We ran GFN1-xTB (tight binding) on ordered Ge$_{0.75}$Si$_{1.25}$C (space group P3m1, #156) and found that its volume per atom is 15.7 Å3/atom.

When moschelite (mercurous iodide) (3 GPa) is calculated with GW (G₀W₀@PBE), the computed VBM–CBM gap is 1.52 eV. Measurements on HgI (I4/mmm) find a band gap of 2.37 eV (at 300 K, by optical absorption, on a single crystal).

When BaTiSe$_{2}$H$_{2}$ (space group Pmm2, #25) is calculated with DFT (PBEsol), the directional harmonic mean hole mass ⟨1/m$_{h}$*⟩⁻¹ is 0.343 mₑ.

When ScInN2 (space group Cm) (-0.75% uniaxial strain along [010]) is calculated with DFT (PBE), the longest In bond length in the first coordination shell is 2.365 Å and the average strain perpendicular to the loading direction is 0.175 %.

We ran DFT (PBE) on BiNiO$_{3}$ (bismuth nickelate) (space group P4mm, #99) and found that its density of states within about 0.2 eV of the Fermi energy is 0.342 states/eV per atom.

When ordered Ta$_{1.5}$Nb$_{1.5}$VN$_{4}$ (space group P3m1, #156) is calculated with DFT (PBEsol), the lattice constant a is 2.889 Å, the c-axis length is 22.44 Å, the ρ is 10.60 g/cm³, the average nearest-neighbor distance ⟨d$_{NN}$⟩ is 2.166 Å, the distance from nitrogen to the closest atom in its first coordination shell is 2.106 Å and the longest N bond length in the first coordination shell is 2.209 Å.

When Al$_{2}$SnWO$_{8}$ (space group Cm, #8) is calculated with DFT (PBE) (remark: doubtful), the directional harmonic mean hole mass ⟨1/m$_{h}$*⟩⁻¹ is 5.686 mₑ.

When ordered Ge$_{0.2}$Si$_{0.8}$C (space group R3m, #160) is calculated with PET-MAD-S 1.6 (machine-learned potential), the volume per atom is 10.7 Å3/atom.

When Sr$_{2}$OCl$_{2}$ (space group Cmmm, #65) (at the lattice parameters of Ba$_{2}$OCl$_{2}$) is calculated with HSE06@PBE, the computed E$_{g}$ (direct) is 4.849 eV.

When GeSi3C4 (space group Pmm2) (-2% biaxial strain in the (001) plane) is calculated with DFT-LDA, the density of states within about 0.2 eV of the Fermi energy is 0.187 states/eV per atom, the strain-induced change in total energy is 11.63 meV atom⁻¹ and the average in-plane normal stress (+ tensile, − compressive) is -8.894 GPa.

When Ti3Co3Ge2Si (space group P-6) (+1.5% biaxial strain in the (10-10) plane, other dimensions held) is calculated with DFT (PBEsol), the density of states within about 0.2 eV of the Fermi energy is 0.779 states/eV per atom and the average in-plane normal stress (+ tensile, − compressive) is 6.235 GPa.

When SrMgS$_{2}$ (space group P4/mmm, #123) is calculated with DFT (PBEsol), the volume per atom is 22.7 Å3/atom.

When LaNi$_{2}$Zn (space group P6$_{3}$/mmc, #194) (+1.2% (0001) biaxial strain) is calculated with DFT (PBEsol), the lattice constant a is 5.256 Å, the c-axis length is 15.97 Å, the ρ is 8.389 g/cm³, the average nearest-neighbor distance ⟨d$_{NN}$⟩ is 2.605 Å, the distance from lanthanum to the closest atom in its first coordination shell is 2.938 Å and the longest La bond length in the first coordination shell is 3.357 Å.

When NaCl-type sodium bromide is calculated with PET-OMat-S+D3(BJ) (machine-learned potential) (remark: without LO-TO splitting), the highest Γ-point phonon frequency is 147 1/cm. In the lab, NaBr (Fm-3m) shows a highest zone-centre phonon of 135 cm⁻¹ (film, far-infrared transmission).

We ran r²SCAN+rVV10 on SbNbS$_{4}$ (space group P$\bar{6}$m2, #187) (remark: doubtful: it includes the strain energy of another functional's geometry) and found that its enthalpy of formation is -0.56 eV atom⁻¹.

We ran DFT (PBEsol) on CuCl (copper(I) chloride) (space group Fm$\bar{3}$m, #225) and found that its volume per atom is 15.6 Å3/atom. As measured, CuCl (P63mc) has a volume of 21.25 Å³/atom (diffraction).